First-principles data

V2NbCu3 in P4/mmm, constrained to the V2NbIr3 lattice by DFT (PBEsol) → electronic DOS in a window of about ±0.2 eV centered on the Fermi energy 1.249 states/eV per atom, G_Hill 44.79 GPa, aggregate Young's modulus Y (VRH) 119.9 GPa, elastic stiffness constant C11 147.2 GPa, elastic stiffness constant C12 98.66 GPa, elastic stiffness constant C13 116.0 GPa
Ti3Pd2PtIn3 in P-62m by hybrid DFT (HSE06) → formation enthalpy -0.61 eV per atom
GdMn2Si2 in I4/mmm, ε_biax = +1.6% in the (001) plane, all other strains zero by DFT (PBEsol) → magnetic moment per atom 2.09 μ_B/atom [observed: unstrained GdMn2Si2 (tetragonal ThCr2Si2-type, I4/mmm): saturation moment per atom 0.9 μB (5 K, vibrating sample magnetometry)]
Co3Zn in Imm2 by DFT (PBEsol) → electronic DOS in a window of about ±0.2 eV centered on the Fermi energy 1.114 states/eV per atom, average electron speed at the Fermi level 2.228 10⁵ m/s, spin polarisation near the Fermi level -60.43 %, maximum atom-resolved spin moment 1.475 Bohr magnetons
Y6ScAlN8 in P2/m by DFT (r2SCAN) → orientationally averaged effective hole mass (harmonic average) 0.399 m_e, median optical transition energy 5.072 eV
ordered Mo0.25W0.75Te2 in Imm2, under biaxial strain of -2% in the (010) plane by rev-vdW-DF2 → average volume per atom 24.7 Å³ per atom
CrWN2 in Cm by OFR2 → magnetic moment per atom 0.00 μ_B/atom
ScLiO2 in P6_3/mmc by AM05 → CBM effective mass 0.57 m_e
Y2PtPd3 in R-3m by PBEsol+DMFT → theoretical electronic band gap 0.00 eV
In5As3S3 in Pmm2 by AM05 → theoretical electronic band gap 0.25 eV
EuCd2P2 in P-3m1 by DFT (PBEsol) → electronic DOS in a window of about ±0.2 eV centered on the Fermi energy 0.436 states/eV per atom, spin polarisation near the Fermi level 96.01 %, maximum atom-resolved spin moment 6.570 Bohr magnetons
In6AlP3As4 in R3m, pressure: 2 GPa by DFT (r2SCAN) → volumetric strain -2.445 %
Sc5Co4In in P4/mmm by hybrid DFT (HSE06) (remark: doubtful) → magnetic moment per atom 0.19 μ_B/atom
MoV3S6Se2 in C2/m by DFT (r2SCAN) → calculated density 4.607 g cm⁻³, average nearest-neighbor distance ⟨dNN⟩ 2.384 angstrom, a 11.61 angstrom, length of lattice vector b 6.787 angstrom, c-axis length 6.664 angstrom, conventional unit cell angle β 124.7 deg
NbP6O12 in R-3, under biaxial strain of +2.4% in the (0001) plane by r2SCAN-L → electronic DOS in a window of about ±0.4 eV centered on the Fermi energy 0.289 states/eV per atom
C8H6O4S2W in P-1 by rev-vdW-DF2 → CBM effective mass 3.17 m_e
TiSiC2 in P-4m2 by DFT (r2SCAN) → lowest Γ-point phonon frequency excluding acoustic modes (imaginary reported as negative) 274.9 cm⁻¹
Co5Ga4Al in P4/mmm, +1.5% uniaxial strain along [110], other dimensions held by PET-OMat-S (machine-learned potential) → elastic strain energy 2.322 meV/atom, longitudinal stress in uniaxial tension (+) or compression (−) 4.091 GPa
SnGe3S2TeSe in Cm, at 0.5 GPa by hybrid DFT (HSE06) → theoretical electronic band gap 0.26 eV
WMo3S7Te in P3m1 by rev-vdW-DF2 → orientationally averaged effective hole mass (harmonic average) 1.277 m_e
Mg2In4AlZnSn4 in I222, -1.5% biaxial strain in the (010) plane by hybrid DFT (HSE06) → average volume per atom 24.5 Å³ per atom
Y2CBrCl in Cm, atomic ordering with Cm symmetry by DFT-LDA (remark: doubtful) → CBM effective mass 0.47 m_e
Co6HfTaTiSi6 in Fmm2, at 15 GPa by DFT (r2SCAN) → average volume per atom 11.9 Å³ per atom
Cs2MoF6 in P-3m1 by BLYP → formation enthalpy -2.97 eV per atom
Pb2Cu2Cr2TeS5 in Pm by HSEsol → maximum atom-resolved spin moment 3.074 Bohr magnetons
W7Rh6 in R-3m by DFT (r2SCAN) → average volume per atom 15.1 Å³ per atom
ZnGe3C2 in P3m1 by PET-MAD-S 1.6 (machine-learned potential) → lowest Γ-point phonon frequency excluding acoustic modes (imaginary reported as negative) 80.20 cm⁻¹
Ge2H12B2N2 in P2_1/c, pressure: 4 GPa by GW (G0W0@PBEsol) → theoretical smallest direct gap 5.351 eV
MnAl2 in P4/mmm by DFT (PBEsol) → electronic DOS in a window of about ±0.2 eV centered on the Fermi energy 0.548 states/eV per atom, average electron speed at the Fermi level 3.812 10⁵ m/s, spin polarisation near the Fermi level -5.42 %, G_Hill 77.77 GPa, aggregate Young's modulus Y (VRH) 188.6 GPa, elastic stiffness constant C11 244.4 GPa
LaCr2AlO6 in R3 by WC (remark: not the ground state) → maximum atom-resolved spin moment 2.689 Bohr magnetons
AuAlSe2 in I-42d, constrained to the AgAlSe2 lattice by HSEsol → CBM effective mass 0.10 m_e
C10H10Ru in Pnma, strained +1.5% in shear between [100] and [001] by r2SCAN+D3(BJ) → theoretical smallest direct gap 3.783 eV